Simulation summary

Task: estimate the PET-MAD-S 1.6 (machine-learned potential) result for MgS (I-43m, no. 217).
Answer: average volume per atom 28.5 Å3/atom
When MgS (Fm-3m) is measured, the volume is 17.61 Å³/atom (diffraction).

Task: estimate the r2SCAN-L result for an Y-on-Mo substitution in Al₅Mo (C2/c, no. 15) (1 of 6 replaced).
Answer: DOS near EF (about ±0.4 eV) 0.272 states/eV per atom

Task: estimate the HSE06 result for a neutral Cu vacancy in InCu₄La (F-43m, no. 216) (vs. pure elements, 24 atoms/cell) (remark: doubtful: it includes the strain energy of another functional's geometry).
Answer: formation energy 0.98 eV

Q: What does PBEsol+D3(BJ) give for a Bi-on-Zn substitution (site 1 of 2) in beta-ZnP₂ (1 of 16 replaced)?
A: The calculated widest gap in the density of states around EF is 0.206 eV and the calculated ε(lowest unoccupied) − ε(highest occupied) is 0.000 eV.
Experimentally, undoped ZnP2 (beta, monoclinic, P21/c) has a band gap of 1.6 eV (exciton optical spectroscopy).

Task: estimate the MS1 result for Rh₄ZrMg₂Ge (P4/mmm, no. 123).
Answer: DOS near EF (about ±0.4 eV) 0.271 states/eV per atom

Q: What does r2SCAN give for the (101) surface of VTi₄Ge₃ (I4/mcm, no. 140) (slab thickness = 6.6 Å)?
A: The vacuum work function is 3.80 eV.

Q: What does PBEsol give for a neutral Cl vacancy (site 2 of 2) in NbCs₂OCl₅ (I4mm, no. 107) (36-atom simulation cell) (remark: doubtful)?
A: The M_tot per cell is 0.500 Bohr magnetons and the largest on-site spin moment is 0.174 Bohr magnetons.

Q: What does PBEsol+DMFT give for a slab model of the (10-10) surface of Sn₂MnY₆ (thickness t ≈ 14 Å (ordered-cell indices), Ge substitution at the outermost Sn sites)?
A: The calculated energy band gap is 0.00 eV.